Within GGA-PBEsol, ZnB4Sn [Pmmm] (P = 16 GPa) is found to have a unit cell dimension a of 3.026 Å, a unit-cell edge length b of 3.581 Å, a c-axis length of 5.248 Å, a volumetric mass density of 6.638 g/cm^3, an average nearest-neighbor distance of 1.978 Å and a shortest bond length from Sn to its first coordination sphere of 2.514 Å.
ilmenite nickel titanate (uniaxial strain ε = +1.2% along [1-100]) was studied in rigid-ion Morse (force field), where its total energy per atom referenced to zero strain equals 1.191 meV per atom and its axial stress under uniaxial loading (tensile positive) equals 3.074 GPa.
NdLaO3 [P3m1] (biaxially strained by -1.6% in the (0001) plane) was studied in SevenNet-l3i5 (machine-learned potential), where its total energy per atom referenced to zero strain equals 6.170 meV per atom and its direction-averaged in-plane stress σ_ip (positive for tension) equals -3.899 GPa.
Within MEAM (force field), PdNi [P-3m1] (uniaxial strain ε = -2.25% along [1-100]) is found to have a total energy per atom referenced to zero strain of 4.383 meV per atom and an axial stress under uniaxial loading (tensile positive) of -4.768 GPa.
Within LAK, InBN2 [P3m1] is found to have an average volume per atom of 10.9 A^3/atom.
Within HSE06@PBE, ZnSnO2 [P4mm] (P = 2 GPa) is found to have a calculated minimum direct energy gap of 1.582 eV.
Mg2RbAsSe [I-4m2] (at the lattice parameters of RbCd2AsSe) was studied in GGA-PBEsol (remark: doubtful), where its directional harmonic mean hole mass ⟨1/m_h*⟩⁻¹ equals 0.803 m_0.
Within GGA-PBEsol, ordered Hf0.5Ti0.5WSi2 [Pm] (biaxially strained by +0.5% in the (001) plane) is found to have an average volume per atom of 14.9 A^3/atom.
Al6CuRu [P-6m2] was studied in GGA-PBEsol, where its density of electronic states g(E) within roughly 0.2 eV on either side of the Fermi level equals 0.369 states/eV per atom.
ScGe2InTe5 [P3m1] (P = 2 GPa) was studied in rSCAN, where its density of electronic states g(E) within roughly 0.2 eV on either side of the Fermi level equals 0.377 states/eV per atom.
Within DFT-LDA, TiHf2NbO8 [Cmm2] is found to have an average volume per atom of 11.5 A^3/atom.
Al3YLa2O9 [P4/mmm] was studied in GGA-PBE, where its lowest q = 0 optical phonon frequency ν_opt (minus sign if imaginary) equals -92.17 1/cm.
CoFe [Pm-3m] was studied in GGA-PBE, where its total magnetic moment per atom equals 2.22 μ_B/atom. Experiment gives it a saturation moment per atom of 2.42 μB (magnetization).
ordered NaGa0.5Al0.5O2 [P-3m1] was studied in DFT-LDA, where its ΔE_f equals -2.13 eV atom⁻¹.
infinite-layer CuCaO2 was studied in GGA-PBEsol, where its Debye temperature from elastic constants equals 562.1 K.
Within GGA-PBEsol, ordered Sc0.4In0.2Al0.4N [R-3m] (biaxially strained by +3% in the (0001) plane) is found to have an average electron effective mass of 0.43 m_0.
Within LAK, HfTi2W3N6 [P3m1] (remark: doubtful: it includes the strain energy of another functional's geometry) is found to have a ΔE_f of -0.79 eV atom⁻¹.
Within GGA-PBEsol, cubic barium titanate [Pm-3m] (under uniaxial strain of +4.5% in the [001] direction, other dimensions fixed) is found to have an average electron effective mass of 0.59 m_0. In experiments on unstrained BaTiO3 (P4mm), the electron mass is 6.5 m_e.
Within AM05, β-Si3N4 [P63/m] (started as P63/m) is found to have a calculated bandgap of 4.03 eV. In experiments on Si3N4 (amorphous), the band gap is 5.0 eV (298 K).
ordered Sn0.125Si0.875C [Pm] ([010], [001] shear strain component = +6.75%) was studied in r2SCAN meta-GGA, where its ε_s equals 10.6.
Within MACE-MPA-0 (machine-learned potential), PbSnBa2O6 [P4/mmm] is found to have a K_0 of 113 GPa.
V4Pb3Ba3S16 [C2/m] was studied in PET-OMat-S (machine-learned potential), where its lowest q = 0 optical phonon frequency ν_opt (minus sign if imaginary) equals -52.41 1/cm.
Y2O2Se (yttrium oxyselenide) [P-3m1] (uniaxial strain ε = -1% along [0001]) was studied in HSE06@PBE, where its calculated minimum direct energy gap equals 3.429 eV.
hexagonal close-packed palladium was studied in GGA-PBEsol, where its density of electronic states g(E) within roughly 0.2 eV on either side of the Fermi level equals 2.452 states/eV per atom and its ⟨v_F⟩ equals 2.378 10⁵ m/s.